compound & space group & case & functional & volume [Å³ per atom] & experiment \\
\hline
AgCNO & P2$_{1}$/m, #11 & - & DFT-LDA & 13.5 & volume = 14.89 Å³/atom (diffraction) \\
Cs$_{2}$Li$_{4}$PSb & Pmm2, #25 & - & r²SCAN & 28.6 & - \\
F$_{2}$O$_{6}$P$_{2}$Te & P$\bar{3}$, #147 & +0.5% (0001) biaxial strain & r2SCAN+D3(BJ) & 14.3 & - \\
La$_{2}$Pt & I4/mcm, #140 & - & r²SCAN & 29.6 & - \\
HSSc & P$\bar{6}$m2, #187 & - & HSE & 12.4 & - \\
AlHfInSc & I4/mmm, #139 & - & HSE & 20.4 & - \\
CeRbS$_{2}$ & R$\bar{3}$m, #166 & uniaxially strained by +1.2% along [1$\bar{1}$00] & MACE-MPA-0 (machine-learned potential) & 30.2 & unstrained CeRbS2 (R-3m): volume = 29.77 Å³/atom (293 K, diffraction) \\
AsCa$_{4}$OSb & I4mm, #107 & +0.8% (100) biaxial strain & PBEsol+D3 & 23.5 & - \\
As$_{2}$O$_{8}$SrZr & C2/m, #12 & - & r²SCAN & 15.0 & - \\
thortveitite-type In2Ge2O7 & C2/m & +1% biaxial strain in the (001) plane & GGA-PBEsol & 13.1 & unstrained In2Ge2O7 (C2/m): volume = 12.54 Å³/atom (diffraction) \\
HfO$_{7}$Si$_{2}$Sn & C2, #5 & - & MS-PBEl & 12.9 & - \\
Al$_{2}$As$_{4}$Ga$_{3}$P & R3m, #160 & uniaxially strained by -1.6% along [11$\bar{2}$0] & r²SCAN & 22.1 & - \\
Al$_{3}$CuGe$_{2}$Mg$_{3}$ & P$\bar{6}$2m, #189 & - & r²SCAN & 17.2 & - \\
C$_{4}$MoSi$_{2}$W & P3m1, #156 & uniaxially strained by -1% along [0001] & OFR2 & 11.5 & - \\
Cd$_{4}$HgSeTe$_{4}$ & I$\bar{4}$, #82 & uniaxially strained by +2.4% along [110] & Stillinger-Weber (force field) & 32.9 & - \\
Ba2AuP & Fm-3m & - & PBEsol+D3 & 28.8 & - \\
GeO$_{3}$Ti & R$\bar{3}$, #148 & - & r²SCAN & 14.4 & - \\
CdGaSbTe & R3m & - & optB88-vdW & 33.5 & - \\
MnPd$_{5}$ & Cmmm, #65 & - & optB86b-vdW & 14.7 & - \\
Rh$_{2}$SnTi & I4/mmm, #139 & - & r²SCAN & 15.5 & - \\
Co$_{4}$NiSc$_{5}$ & P4/mmm, #123 & uniaxially strained by +1.6% along [100] & SevenNet-l3i5 (machine-learned potential) & 15.4 & - \\
Fe3PtN & Pm-3m & - & MACE-MPA-0 (machine-learned potential) & 11.3 & - \\
La$_{4}$OZn$_{2}$ & I4/mmm, #139 & - & HSE & 27.2 & - \\
AgBiF4 & I41/amd & +0.8% biaxial strain in the (001) plane & r2SCAN+SOC & 15.3 & - \\
As$_{2}$Mg$_{4}$NaP & P4/mmm, #123 & - & DFT-LDA & 22.2 & - \\
Au$_{3}$Ir & Pm$\bar{3}$m, #221 & - & WC & 16.6 & - \\
In$_{4}$O$_{9}$Sr$_{3}$ & R32, #155 & - & PBEsol+D3 & 14.7 & - \\
AlGa$_{2}$Ti & I$\bar{4}$m2, #119 & - & r²SCAN & 15.5 & - \\
Au$_{4}$PdSr & F$\bar{4}$3m, #216 & - & MS0 & 19.4 & - \\
Ru$_{3}$SiZr$_{2}$ & P$\bar{3}$m1, #164 & - & SCAN+rVV10 & 15.5 & - \\
CuInS$_{2}$ & R3m, #160 & - & r²SCAN & 21.2 & CuInS2 (I-42d): volume = 21.04 Å³/atom (diffraction) \\
CSi$_{7}$ & I$\bar{4}$2m, #121 & - & PET-OMat-S (machine-learned potential) & 17.4 & - \\